DFT (r2SCAN) run on Np4Te5 (I4/m, No. 87) (remark: the magnetic order is undecided) finished: largest site-resolved magnetic moment = 3.97 μ_B, magnetization = 0.64 T, magnitude of the spin polarisation of the Fermi-level density of states = 53 %
r2SCANh run on cobalt aluminum oxide (CoAl2O4) (Fd-3m, No. 227) finished: largest site-resolved magnetic moment = 2.48 μ_B, magnetization = 0.00 T, FM stabilisation energy against the most favourable competing order = -13 meV per magnetic atom; vs lab value: ordered moment 2.4 μB (spinel, powder, for Co, 1.6 K, zero-field 59Co NMR with measured hyperfine coupling)
DFT (r2SCAN) run on MnU4N8 (P4/mmm, No. 123) finished: largest site-resolved magnetic moment = 2.41 μ_B, magnetization = 0.00 T, FM stabilisation energy against the most favourable competing order = -91 meV per magnetic atom
r2SCAN+U run on BaLa2NiO5 (Immm, No. 71) finished: largest site-resolved magnetic moment = 1.63 μ_B, magnetization = 0.00 T, FM stabilisation energy against the most favourable competing order = -51 meV per magnetic atom
DFT (r2SCAN) run on Ag21Hg3Si7BO32 (R3, No. 146) (remark: the magnetic order is undecided) finished: largest site-resolved magnetic moment = 0.19 μ_B, magnetization = 0.08 T, magnitude of the spin polarisation of the Fermi-level density of states = 63 %, FM stabilisation energy against the most favourable competing order = 3.3 meV per magnetic atom
DFT (r2SCAN) run on Co2NiPt4Au2 (C2/m, No. 12) finished: largest site-resolved magnetic moment = 2.18 μ_B, magnetization = 0.00 T, magnitude of the spin polarisation of the Fermi-level density of states = 0.00 %, FM stabilisation energy against the most favourable competing order = -11 meV per magnetic atom
DFT (r2SCAN) run on Fe5Si2Te2 (P42/m, No. 84) finished: largest site-resolved magnetic moment = 2.88 μ_B, magnetization = 0.00 T, magnitude of the spin polarisation of the Fermi-level density of states = 0.00 %, FM stabilisation energy against the most favourable competing order = -19 meV per magnetic atom
r2SCANh run on Ag16Cd7PdGe8S32 (P1, No. 1) finished: largest site-resolved magnetic moment = 0.88 μ_B, magnetization = 0.02 T
DFT (r2SCAN) run on CrFe2Pt4 (C2/m, No. 12) finished: largest site-resolved magnetic moment = 3.49 μ_B, magnetization = 0.50 T, magnitude of the spin polarisation of the Fermi-level density of states = 59 %, FM stabilisation energy against the most favourable competing order = -174 meV per magnetic atom
DFT (r2SCAN) run on K2NiF4-type Ba2RuO4 (I4/mmm) (remark: the magnetic order is undecided) finished: largest site-resolved magnetic moment = 1.14 μ_B, magnetization = 0.22 T, magnitude of the spin polarisation of the Fermi-level density of states = 92 %, FM stabilisation energy against the most favourable competing order = 2 meV per magnetic atom
r2SCAN+rVV10 run on NaMoO3 (Pm-3m) (remark: the magnetic order is undecided) finished: largest site-resolved magnetic moment = 0.09 μ_B, magnetization = 0.03 T, magnitude of the spin polarisation of the Fermi-level density of states = 4 %, FM stabilisation energy against the most favourable competing order = 1 meV per magnetic atom
r2SCAN+U run on NiTi(PO4)2 (P21/m, No. 11) finished: largest site-resolved magnetic moment = 1.71 μ_B, magnetization = 0.00 T, FM stabilisation energy against the most favourable competing order = -4 meV per magnetic atom